indium gallium aluminum nitride (InGa4AlN6) (space group P3m1), neutral nitrogen vacancy defect (site 4 of 6), 36-atom cell, chemical potentials of the pure elements
functional: PBE
remark: doubtful: it includes the strain energy of another functional's geometry
defect formation energy: 3.44 eV

ordered Sc0.6In0.2Ga0.2N (space group Cm), zirconium replacing scandium (site 3 of 3), 1 in every 9 substituted
functional: PBEsol
lattice constant a: 10.49 Å
lattice constant b: 3.158 Å
lattice constant c: 7.725 Å
mean distance from the doped site to its 6 nearest neighbours: 2.216 Å
change in volume per atom: 0.552 %

cobalt nickel silicide (CoNiSi2) (space group P21), (001) face, 8.8 Å thick
functional: PW91
density of states within about 0.2 eV of the Fermi level: 0.484 states/eV per atom

(001)-oriented β-TaNO surface, 10.3 Å thick
functional: r2SCAN
remark: doubtful: it includes the strain energy of another functional's geometry
surface energy: 1.85 J/m²

ordered Al0.75Ga0.25Te0.375Se0.625 (space group Pm)
functional: MACE-MPA-0+D3(BJ) (machine-learned potential)
bulk modulus: 30 GPa

Ru-Ir compound RuIr (space group P4/mmm), (110) face, 5.7 Å thick
functional: PBEsol
surface energy: 3.55 J/m²

ordered Si1.5Ge1.5N4 (space group R3)
functional: HSE06
calculated widest gap near the Fermi level: 4.661 eV
calculated gap between filled and empty levels: 4.661 eV

ordered Hf0.8Zr0.2N (space group Immm)
functional: PBE
volume: 11.8 Å³ per atom

Cu-In-Au-Sn compound Cu4InAu3Sn4 (space group P4mm)
functional: PBE
lattice constant a: 4.300 Å
lattice constant c: 12.67 Å

rock-salt ZrC (space group Fm-3m), (001) surface, 9.4 Å film
functional: RPBE
remark: doubtful: it includes the strain energy of another functional's geometry
surface energy: 1.42 J/m²
measured: ZrC (Fm-3m): mean surface energy = 0.9 J/m²

ordered AlTe0.25Se0.25S0.5 (space group P3m1), zinc replacing aluminum (site 3 of 4), 1 in every 16 substituted
functional: r²SCAN+rVV10
substitution energy: 0.51 eV

Zr-Ni compound ZrNi, (010) surface slab, approximately 15 Å thick
functional: PBE
work function: 3.58 eV

Al4TaNb3O16 (space group Immm), neutral Al vacancy (site 1 of 2), 24-atom cell, from the pure elements
functional: PET-OMat-S (machine-learned potential)
defect formation energy: 11.55 eV

Mo (space group Im-3m)
functional: optB88-vdW
volume: 16.0 Å³ per atom
measured: volume = 15.58 Å³/atom (diffraction)

InAl2N3 (space group P3m1), (11-20) surface, 6.5 Å film
functional: PBE
electron affinity: 4.11 eV

Ge2 N2 O1 (space group Cmc21), neutral germanium vacancy defect, 30-atom cell, chemical potentials of the pure elements
functional: PBE
defect formation energy: 9.50 eV